Within HSE06 hybrid DFT, NbPt4S6Se4 (No. 156) (+0.8% strain applied along the [11-20] axis) is found to have a calculated band gap of 0.0 eV.
Within HSE06+D3, C7H9NO2Se (P1) is found to have a calculated band gap of 5.2 eV.
Experimentally, AgAlTe2 (I-42d) has a band gap of 2.3 eV. AgAlTe2 (No. 31) was studied in HSE06 hybrid DFT, where its calculated band gap equals 0.6 eV.
Within DFT (PBEsol), Ag2SrSnSe4 (No. 121) is found to have a calculated band gap of 0.0 eV.
Within evGW0@r2SCAN, ordered Sr2Mg0.5Zn0.5Sb2 (No. 8) (ε_biax = -0.75% in the (001) plane) is found to have a calculated band gap of 1.4 eV.
Experimentally, unstrained CuGaSnSe4 (tetragonal) has a band gap of 1.42 eV. CuGaSnSe4 (No. 82) (ε_biax = -1% in the (001) plane) was studied in HSE06 hybrid DFT, where its calculated band gap equals 1.6 eV.
RbTe (No. 189) (P = 2 GPa) was studied in r2SCAN meta-GGA, where its calculated band gap equals 0.6 eV.
TaSiC2 (No. 156) (biaxially strained by +1.6% in the (0001) plane, cell otherwise fixed) was studied in r2SCAN meta-GGA, where its calculated band gap equals 0.0 eV.